{"formula": "anatase-type TiO2 with Si occupying 1 of the Ti sites in 8 formula units", "case": "P-42m phase under 0% (101) epitaxial strain, crystallographic axes of ideal anatase", "xc": "DFT (LDA)", "remark": "not checked against measurements", "lattice constant a [Å]": 3.700, "lattice constant b [Å]": 3.701, "lattice constant c [Å]": 9.406, "volume per formula unit [Å³]": 32.20}
{"formula": "Sn-doped polar orthorhombic (Pca2_1) ZrO2 with Sn on 3.12% of the cation sites and uncompensated vacancies on 1.56% of the O sites", "case": "stress-free, Zr31SnO63 SQS supercell, one configuration", "xc": "DFT (LDA)", "remark": "not checked against measurements", "lattice constant a [Å]": 5.223, "lattice constant b [Å]": 5.008, "lattice constant c [Å]": 5.041}
{"formula": "LuSn2", "sg": "Cmcm", "case": "axes c < a < b", "xc": "DFT-r2SCAN", "lattice constant a [Å]": 4.334, "lattice constant b [Å]": 16.169, "lattice constant c [Å]": 4.283}
{"formula": "rs-Al0.67Sc0.33N doped with 2.08 cation% Mg and 2.08 anion% O", "case": "stress-free, Al31Sc16MgN47O SQS supercell, one configuration", "xc": "DFT-r2SCAN", "remark": "not checked against measurements", "lattice constant a [Å]": 4.223}
{"formula": "anatase TiO2 with 2 B for Ti and 1 O vacancy in 8 formula units", "case": "lowest arrangement found, stress-free, space group P1, the ideal anatase cell's axes a ≤ b", "xc": "DFT-PBEsol", "remark": "not checked against measurements; the anatase cell is probably only metastable", "lattice constant a [Å]": 3.716, "lattice constant b [Å]": 3.832, "lattice constant c [Å]": 9.548, "volume per formula unit [Å³]": 33.94, "largest deviation of a cell angle from 90° [degrees]": 3.2}
{"formula": "wurtzite GaN with Mg on 8.33% of the cation sites and Ta on 4.17% of the cation sites", "case": "stress-free, one quasi-random Ga42Mg4Ta2N48 cell", "xc": "DFT-PBEsol", "remark": "not checked against measurements", "lattice constant a [Å]": 3.209, "lattice constant c [Å]": 5.202}
{"formula": "wurtzite BeO", "sg": "P63mc", "xc": "DFT-r2SCAN", "lattice constant a [Å]": 2.693, "lattice constant c [Å]": 4.374, "experiment": "a = 2.693, c = 4.395 Å (bromellite)"}
{"formula": "Hf3Si2", "sg": "P4/mbm", "xc": "DFT-r2SCAN", "lattice constant a [Å]": 7.001, "lattice constant c [Å]": 3.659, "experiment": "a = 6.982 Å (powder, Debye-Scherrer X-ray diffraction)"}
{"formula": "(101)-oriented TiO2/SnO2 superlattice in the rutile structure", "case": "alternating 1 and 1 cation planes, zero stress, space group Pc, ideal rutile axes", "xc": "DFT-PBEsol", "remark": "not checked against measurements", "lattice constant a [Å]": 4.670, "lattice constant b [Å]": 4.694, "lattice constant c [Å]": 3.094, "volume per formula unit [Å³]": 33.92, "largest deviation of a cell angle from 90° [degrees]": 0.2}
{"formula": "perovskite SrTiO3", "case": "(111) film clamped to the lattice of SrIrO3, space group Cc, pseudocubic axes a ≤ b ≤ c", "xc": "DFT-PBEsol", "remark": "not checked against measurements; its symmetry isn't settled", "lattice constant a [Å]": 3.906, "lattice constant b [Å]": 3.910, "lattice constant c [Å]": 3.910, "volume per formula unit [Å³]": 59.69, "mean bond angle at the anions that join octahedra [degrees]": 170.7, "largest deviation of a cell angle from 90° [degrees]": 0.6}
{"formula": "La11Ni4In9", "sg": "Cmmm, No. 65", "case": "axis convention c < a < b", "xc": "DFT-r2SCAN", "lattice constant a [Å]": 15.071, "lattice constant b [Å]": 22.535, "lattice constant c [Å]": 3.853, "experiment": "a = 15.017 Å (polycrystal, powder X-ray diffraction, on the paper's own axes)"}
{"formula": "Y-substituted SrHfO3 perovskite (2 Y replacing Sr, 1 Sr vacancy, 8-f.u. cell)", "case": "lowest in energy of the configurations tested, no applied stress, space group Pm, referred to pseudocubic axes a ≤ b ≤ c", "xc": "r2SCAN+rVV10", "remark": "not checked against measurements", "lattice constant a [Å]": 4.015, "lattice constant b [Å]": 4.040, "lattice constant c [Å]": 4.050, "volume per formula unit [Å³]": 65.69, "mean bond angle at the anions that join octahedra [degrees]": 152.7, "largest deviation of a cell angle from 90° [degrees]": 0.9}
{"formula": "Zr-doped SrTiO3 perovskite (1 Zr replacing Ti per 4 f.u.)", "case": "(001)-oriented film under -2% biaxial strain, space group P4, pseudocubic setting with a ≤ b", "xc": "DFT (LDA)", "remark": "not checked against measurements; for one orientation of the dopants", "lattice constant a [Å]": 3.830, "lattice constant b [Å]": 3.830, "lattice constant c [Å]": 4.003, "volume per formula unit [Å³]": 58.72, "mean bond angle at the anions that join octahedra [degrees]": 166.7}
{"formula": "Al0.75Sc0.25N in the NaCl (B1) structure containing 16.7% yttrium on the metal sites", "case": "stress-free, Al28Sc12Y8N48 SQS supercell, one configuration", "xc": "DFT-r2SCAN", "remark": "not checked against measurements", "lattice constant a [Å]": 4.352}
{"formula": "polar orthorhombic (Pca21) ZrO2 with Al on 12.5% of the cation sites and compensating vacancies on 3.12% of the O sites, with the dopants filling adjacent cation planes in turn, normal to the polar phase's b axis", "case": "relaxed lattice, Zr28Al4O62 simulation cell", "xc": "DFT-HSE06", "remark": "not checked against measurements; the polar phase is strongly distorted", "lattice constant a [Å]": 5.228, "lattice constant b [Å]": 5.014, "lattice constant c [Å]": 5.062}
{"formula": "Heusler Cu2ZrAl", "sg": "Fm-3m, No. 225", "xc": "RPBE", "lattice constant a [Å]": 6.302, "experiment": "a = 6.216 Å"}
{"formula": "wurtzite AlN with Ca on 8.33% of the cation sites and Hf on 8.33% of the cation sites", "case": "(0001) film at 0% biaxial strain, one quasi-random Al40Ca4Hf4N48 cell", "xc": "DFT (LDA)", "remark": "not checked against measurements", "lattice constant a [Å]": 3.185, "lattice constant c [Å]": 5.001}
{"formula": "polar o-ZrO2 co-doped with cation-site Sc (3.12%) and anion-site F (1.56%)", "case": "stress-free, Zr31ScO63F SQS supercell, one configuration", "xc": "DFT (LDA)", "remark": "not checked against measurements", "lattice constant a [Å]": 5.211, "lattice constant b [Å]": 5.014, "lattice constant c [Å]": 5.032}
{"formula": "zincblende Ga0.75Sc0.25N containing compensating cation vacancies (4.17% of cation sites) and nitrogen vacancies (4.17% of nitrogen sites)", "case": "stress-free, Ga34Sc12N46 SQS supercell, one configuration", "xc": "r2SCAN+rVV10", "lattice constant a [Å]": 4.596}
{"formula": "wurtzite-structure ZnO with 2.08% cation-site occupancy by titanium and 2.08% charge-compensating metal-site vacancies", "case": "stress-free, Zn46TiO48 SQS supercell, one configuration", "xc": "DFT-r2SCAN", "remark": "not checked against measurements", "lattice constant a [Å]": 3.240, "lattice constant c [Å]": 5.212}
{"formula": "wurtzite-type AlN with La substituting 8.33% of the cations in c-axis-oriented columns", "case": "relaxed lattice, Al44La4N48 simulation cell", "xc": "DFT-PBEsol", "remark": "not checked against measurements", "lattice constant a [Å]": 3.175, "lattice constant c [Å]": 5.104}
{"formula": "L12 ScPd3", "sg": "Pm-3m, No. 221", "xc": "DFT-PBEsol", "lattice constant a [Å]": 3.9422, "experiment": "a = 3.958 Å (diffraction)"}
{"formula": "rock salt GaN with Si on 18.8% of the cation sites and compensating vacancies on 6.25% of the cation sites", "case": "stress-free, one quasi-random Ga36Si9N48 cell", "xc": "DFT-PBEsol", "remark": "not checked against measurements", "lattice constant a [Å]": 4.174}
{"formula": "wurtzite Al0.75Sc0.25N with substitutional Zn (8.33% of cations) and substitutional O (8.33% of anions)", "case": "stress-free, Al32Sc12Zn4N44O4 SQS supercell, one configuration", "xc": "DFT-PBEsol", "remark": "not checked against measurements", "lattice constant a [Å]": 3.232, "lattice constant c [Å]": 5.011}
{"formula": "polar o-HfO2 co-doped with cation-site La (6.25%) and anion-site F (3.12%)", "case": "stress-free, Hf30La2O62F2 SQS supercell, one configuration", "xc": "DFT-HSE06", "remark": "not checked against measurements", "lattice constant a [Å]": 5.288, "lattice constant b [Å]": 5.078, "lattice constant c [Å]": 5.109}
{"formula": "GaN in the NaCl (B1) structure containing 4.17% neodymium on the metal sites", "case": "stress-free, Ga46Nd2N48 SQS supercell, one configuration", "xc": "r2SCAN+rVV10", "remark": "not checked against measurements", "lattice constant a [Å]": 4.265}
{"formula": "wurtzite-structure AlN containing 16.7 at.% magnesium and 16.7 at.% silicon relative to total cations", "case": "(0001) growth plane, -3% biaxial strain, disorder represented by a single quasi-random Al32Mg8Si8N48 supercell", "xc": "DFT (LDA)", "remark": "not checked against measurements", "lattice constant a [Å]": 3.007, "lattice constant c [Å]": 5.044}
{"formula": "wurtzite GaN alloyed with Lu at 33.3% of the cation sites", "case": "(0001) growth plane, -3% biaxial strain, disorder represented by a single quasi-random Ga32Lu16N48 supercell", "xc": "DFT (LDA)", "remark": "not checked against measurements", "lattice constant a [Å]": 3.227, "lattice constant c [Å]": 5.381}
{"formula": "Pca2₁ HfO2 with 3.12% Ba on cation sites, compensated by vacancies on 1.56% of O sites", "case": "(001) growth plane, +1% biaxial strain, disorder represented by a single quasi-random Hf31BaO63 supercell", "xc": "DFT-r2SCAN", "remark": "not checked against measurements", "lattice constant a [Å]": 5.322, "lattice constant b [Å]": 5.083, "lattice constant c [Å]": 5.059}
{"formula": "polar orthorhombic (Pca21) Hf0.5Zr0.5O2 with N on 1.56% of the anion sites and F on 1.56% of the anion sites", "case": "stress-free, one quasi-random Hf16Zr16O62NF cell", "xc": "r2SCAN+rVV10", "remark": "not checked against measurements", "lattice constant a [Å]": 5.251, "lattice constant b [Å]": 5.044, "lattice constant c [Å]": 5.071}
{"formula": "Ge-doped layered hexagonal AlN with charge-compensating cation vacancies (Ge on 6.25%, vacancies on 2.08% of cation sites), layers held flat", "case": "stress-free, Al44Ge3N48 SQS supercell, one configuration", "xc": "DFT-PBEsol", "remark": "not checked against measurements", "lattice constant a [Å]": 3.301, "lattice constant c [Å]": 4.169}
{"formula": "wurtzite-structure GaN containing 16.7 at.% magnesium and 16.7 at.% titanium relative to total cations", "case": "(0001) growth plane, -2% biaxial strain, disorder represented by a single quasi-random Ga32Mg8Ti8N48 supercell", "xc": "DFT-r2SCAN", "remark": "not checked against measurements", "lattice constant a [Å]": 3.170, "lattice constant c [Å]": 5.263}